First-principles data

Calculations on In4N3P in Pm with DFT-r2SCAN yield a formation energy of -0.04 eV per atom.
Calculations on Ca3Li2Al in P4/mmm with SCAN (remark: doubtful: it includes the strain energy of another functional's geometry) yield a formation energy of -0.07 eV per atom.
Measurements on MnAlGe (Cu2Sb type, P4/nmm) at ambient pressure find an ordered moment of 1.7 μB (for Mn, M(I) site). Calculations on Cu2Sb-type MnAlGe in P4/nmm (at 20 GPa) with DFT-PBEsol yield a density of states within about 0.2 eV of the Fermi level of 0.518 states/eV per atom, a spin polarisation near the Fermi level of -55.56 % and a largest spin moment on one atom of 1.672 μB.
Calculations on CaCrMnP2 in I-4m2 with TM yield a magnetic moment of 0.67 μB per atom.
Calculations on NaSbSe3 in C2/m (on the lattice of NaPSe3) with DFT-HSE06 yield a calculated smallest direct gap of 1.443 eV.
Calculations on CdB2ZrS3O3 in P1 with MACE-MPA-0 (machine-learned potential) (remark: without LO-TO splitting) yield a highest zone-center phonon of 1225 cm⁻¹.
When Ni2B (I4/mcm) is measured, the volume is 8.82 Å³/atom (diffraction). Calculations on Ni2B in I4/mcm with PET-MAD-S 1.6 (machine-learned potential) yield a volume of 8.6 Å³ per atom.
Calculations on AlCl3 in R-3 (at 1.5 GPa) with r2SCAN+D3(BJ) yield a calculated band gap of 5.99 eV.
Calculations on Lu2InBiO6 in R3 with DFT-HSE06 (remark: doubtful: it includes the strain energy of another functional's geometry) yield a formation energy of -2.49 eV per atom.
Calculations on CsIF6 in R-3 (-1% biaxial strain in the (10-10) plane) with DFT-r2SCAN yield a volume of 18.6 Å³ per atom.
Calculations on BaHN in Pnma with DFT-r2SCAN yield a static dielectric constant of 19.1.
Calculations on Au3VTe4 in P-43m with PET-OMAD-S (machine-learned potential) yield a formation energy of -0.08 eV per atom.
With MS-B86bl, we obtain for SrCd2Sn2 in I4/mmm (on the lattice of SrCd2Ge2) a density of states within about 0.2 eV of the Fermi level of 0.388 states/eV per atom.
With DFT-HSE06, we obtain for GaAl2B2N5 in R3m (-2.25% biaxial strain in the (0001) plane, other dimensions held) a calculated band gap of 3.53 eV.
With DFT-PBEsol, we obtain for ordered Mo0.75W0.25O3 in Cm (+1.2% biaxial strain in the (001) plane) a lowest optical phonon at the zone centre (negative if imaginary) of 41.42 cm⁻¹, a mean electronic relative permittivity of 5.754 and a long-wavelength refractive index (mean over directions) of 2.399.
Calculations on WSi3C4 in Amm2 with DFT-r2SCAN yield a density of states within about 0.2 eV of the Fermi level of 0.268 states/eV per atom.